Simulation summary

Task: estimate the r2SCAN+rVV10 result for Cs2KHgBr5 (space group Cmc21).
Answer: V/N 37.4 Å³/atom

Q: What does r²SCAN give for Na3Ba(O2)4 (space group I4/mmm)?
A: The V/N is 14.1 Å³/atom.

Q: What does r2SCAN+U give for CaMn4O8 (space group R-3m)?
A: The V/N is 12.8 Å³/atom.

Q: What does r²SCAN give for SrSnF4 (space group P4/mmm)?
A: The V/N is 16.3 Å³/atom.

Q: What does r2SCAN+rVV10 give for OsBr6Cl (space group C2/c)?
A: The V/N is 30.1 Å³/atom.

Task: estimate the r2SCAN+U result for AcCoAsO6 (space group C2).
Answer: V/N 12.6 Å³/atom

In experiments on Zn2(AsO4)(OH) (Pnnm), the volume is 11.88 Å³/atom (diffraction).
Q: What does r²SCAN give for adamite (Zn2(AsO4)(OH))?
A: The V/N is 11.9 Å³/atom.

Task: estimate the r²SCAN result for Sc2AsTe (space group R-3m).
Answer: V/N 22.9 Å³/atom

Q: What does r²SCAN give for V4W2Ga3C3 (space group C2/c)?
A: The V/N is 12.2 Å³/atom.

Q: What does r²SCAN give for Ti6C3O2N (space group C2/m)?
A: The V/N is 9.9 Å³/atom.

Task: estimate the r²SCAN result for Ba5Pb3Cl (space group C2/m).
Answer: V/N 40.7 Å³/atom

Q: What does r2SCAN+U give for MgNiCoO4 (space group Imma)?
A: The V/N is 9.7 Å³/atom.

Q: What does r2SCAN+rVV10 give for Cs4GeSb2Cl12 (space group R-3m)?
A: The V/N is 31.3 Å³/atom.

Q: What does r²SCAN give for LaCo2SnN (space group Cmcm)?
A: The V/N is 16.5 Å³/atom.

Task: estimate the r2SCAN+rVV10 result for CsLa2AgS4 (space group Cmcm).
Answer: V/N 28.1 Å³/atom

Task: estimate the r²SCAN result for Ba12IrPd6 (space group R-3).
Answer: V/N 40.1 Å³/atom